DFT results

r2SCAN+U gives Cu6ThO8 (space group Fm-3m) a formation energy of -1.39 eV/atom.

r2SCAN meta-GGA gives Dy2Sn2O7 (space group Fd-3m) a formation energy of -2.87 eV/atom. In experiments on it, the formation enthalpy is -3072 kJ/mol (drop solution calorimetry with the oxides' enthalpies).

r2SCAN+rVV10 predicts that Ca(OH)Br (space group P6_3mc) has a formation energy of -2.21 eV/atom.

r2SCAN meta-GGA gives CoBe4 (space group I4/m) a formation energy of -0.15 eV/atom.

r2SCAN+rVV10 gives AuIn4Te2 (space group P-3m1) a formation energy of -0.23 eV/atom.

r2SCAN+rVV10 predicts that AlTiN2 (space group P4/mmm) has a formation energy of -1.59 eV/atom.

r2SCAN meta-GGA predicts that TiNbB2 (space group Amm2) has a formation energy of -0.88 eV/atom.

r2SCAN+rVV10 gives PbLuMn2Te8 (space group Amm2) a formation energy of -0.53 eV/atom.

r2SCAN meta-GGA predicts that BaC3F (space group P-3m1) has a formation energy of -1.31 eV/atom.

r2SCAN meta-GGA gives Na2ZnPbSn4 (space group Cc) a formation energy of -0.14 eV/atom.

r2SCAN+rVV10 gives AgC2N3 (space group P2_1/m) a formation energy of 0.39 eV/atom.

HSE06 hybrid DFT predicts that Ba3Pb3TiNb4O18 (space group R3m) has a formation energy of -2.59 eV/atom.

r2SCAN meta-GGA gives Ba2SnSbO6 (space group Fm-3m) a formation energy of -2.31 eV/atom.

r2SCAN meta-GGA predicts that ε-VO(PO4) (space group Cc) has a formation energy of -2.44 eV/atom. In the lab, VO(PO4) (phase not stated) shows a formation enthalpy of -1658.5 kJ/mol (298 K).

r2SCAN meta-GGA gives Na2HoF5 (space group C222) a formation energy of -3.70 eV/atom.

r2SCAN+rVV10 gives Sr7Ge5N4 (space group P2_1/m) a formation energy of -0.84 eV/atom.

r2SCAN meta-GGA gives ZnHf4Se8 (space group F-43m) a formation energy of -1.40 eV/atom.

r2SCAN meta-GGA predicts that HfTa2Nb5 (space group Cmmm) has a formation energy of 0.04 eV/atom.

HSE06+D3 gives AlSBr (space group Pna2_1) a formation energy of -1.08 eV/atom.

DFT (PBEsol) gives Zr2Ir2GeTe (space group P-4m2) a formation energy of -0.84 eV/atom.

HSE06 hybrid DFT gives ZnBe2N2 (space group P-3m1) a formation energy of -0.67 eV/atom.

DFT-LDA predicts that Zr4N3Cl2 (space group P-3m1) has a formation energy of -2.08 eV/atom.

r2SCAN meta-GGA predicts that Sc2B2N (space group R-3m) has a formation energy of -1.37 eV/atom.

r2SCAN+rVV10 predicts that (SF3)(BF4) (space group Pnma) has a formation energy of -2.39 eV/atom. Measurements on (SF3)(BF4) (phase not stated) find a formation enthalpy of -2025 kJ/mol, or -2.332 eV/atom (298 K).

r2SCAN meta-GGA gives Be4Si (space group I4/m) a formation energy of 0.31 eV/atom.

r2SCAN meta-GGA predicts that Pd2PtGe6 (space group P4/mbm) (no spin) has a formation energy of -0.18 eV/atom.

r2SCAN meta-GGA predicts that BaTi2Ge2Te3 (space group Cmcm) has a formation energy of -0.95 eV/atom.

r2SCAN meta-GGA gives Si12BC11 (space group P3m1) a formation energy of -0.20 eV/atom.

r2SCAN meta-GGA gives PrNi4B (space group P6/mmm) a formation energy of -0.37 eV/atom.

r2SCAN+U predicts that Ag2NiPdO4 (space group P2/m) has a formation energy of -0.70 eV/atom.

DFT (PBEsol) gives Pt3AgIn6 (space group P-3m1) a formation energy of -0.39 eV/atom.

HSEsol gives ordered Mg0.5Cd0.5Te (space group P-4m2) a formation energy of -0.78 eV/atom.